Within r2SCAN, Ti2Ni5 (space group No. 166) is found to have a mean atomic volume of 12 Å^3/atom.
Cd2HfZrN4 (space group No. 10) was studied in PET-OMAD-S (machine-learned potential), where its mean atomic volume equals 12 Å^3/atom.
When SnSe2 (P-3m1) is measured, the volume is 25.73 Å³/atom (diffraction). Within rev-vdW-DF2, SnSe2 (space group No. 14) is found to have a mean atomic volume of 31 Å^3/atom.
In the lab, C18H10Cl2O2S2 (P-1) at ambient pressure shows a volume of 11.20 Å³/atom (130 K, diffraction). C18H10Cl2O2S2 (space group No. 2) (2 GPa) was studied in rVV10, where its mean atomic volume equals 10 Å^3/atom.
Within r2SCAN, Pd5Mg (space group No. 12) is found to have a mean atomic volume of 15 Å^3/atom.
In experiments on unstrained Cr3Ir (Pm-3n), the volume is 12.85 Å³/atom (diffraction). Cr3Ir (space group Pm-3n) (+1.5% biaxial strain in the (001) plane) was studied in r2SCAN+rVV10, where its mean atomic volume equals 12 Å^3/atom.
WMoSSe2Te (space group No. 156) (biaxial ε∥ = +1%, (0001) plane) was studied in r2SCAN+D3(BJ), where its mean atomic volume equals 21 Å^3/atom.
Within r2SCAN+rVV10, HfPt2Se5Te (space group No. 156) is found to have a mean atomic volume of 23 Å^3/atom.
Within rev-vdW-DF2, HfTaSnSe6 (space group No. 8) (1.5 GPa) is found to have a mean atomic volume of 24 Å^3/atom.
Within PBEsol, CoAgCu5 (space group R3m) is found to have a mean atomic volume of 12 Å^3/atom.
Within PBEsol, chalcopyrite ZnSiAs2 (space group No. 122) (biaxial ε∥ = -2.4%, (110) plane) is found to have a mean atomic volume of 21 Å^3/atom.
As measured, VCo3 (P6/mmm) has a volume of 11.21 Å³/atom (diffraction). Within MACE-MPA-0 (machine-learned potential), L12 VCo3 is found to have a mean atomic volume of 11 Å^3/atom.
As measured, YTiGe (P4/nmm) has a volume of 20.85 Å³/atom (diffraction). Within HSE06, YTiGe (space group No. 129) is found to have a mean atomic volume of 21 Å^3/atom.
CoNi4Al5 (space group No. 156) was studied in PBEsol, where its mean atomic volume equals 12 Å^3/atom.
Within r2SCAN, Ba6Ni5O15 (space group No. 155) is found to have a mean atomic volume of 14 Å^3/atom.
Mn3Co13 (space group Cmm2) was studied in MACE-MPA-0 (machine-learned potential), where its mean atomic volume equals 11 Å^3/atom.
CoNiSi (space group No. 62) (15 GPa) was studied in MACE-MPA-0 (machine-learned potential), where its mean atomic volume equals 10 Å^3/atom.
FeGaI6 (space group Cm) was studied in rev-vdW-DF2, where its mean atomic volume equals 42 Å^3/atom.
Experiment gives unstrained Al2Cu (I4/mcm) a volume of 14.96 Å³/atom (diffraction). Within r2SCAN, theta-Al2Cu (space group I4/mcm) (+1.2% biaxial strain in the (100) plane) is found to have a mean atomic volume of 15 Å^3/atom.
Within SCAN+rVV10, AgO2F (space group C2221) is found to have a mean atomic volume of 12 Å^3/atom.
MgCdHg2Se4 (space group No. 156) (biaxial ε∥ = -1%, (0001) plane) was studied in PBEsol, where its mean atomic volume equals 28 Å^3/atom.
Ni3Te4 (space group No. 166) (10 GPa) was studied in HSE06, where its mean atomic volume equals 18 Å^3/atom.
CsErO2 (space group R-3m) was studied in PBEsol, where its mean atomic volume equals 18 Å^3/atom.
TaW4CrN6 (space group P-6m2) was studied in MACE-MPA-0 (machine-learned potential), where its mean atomic volume equals 10 Å^3/atom.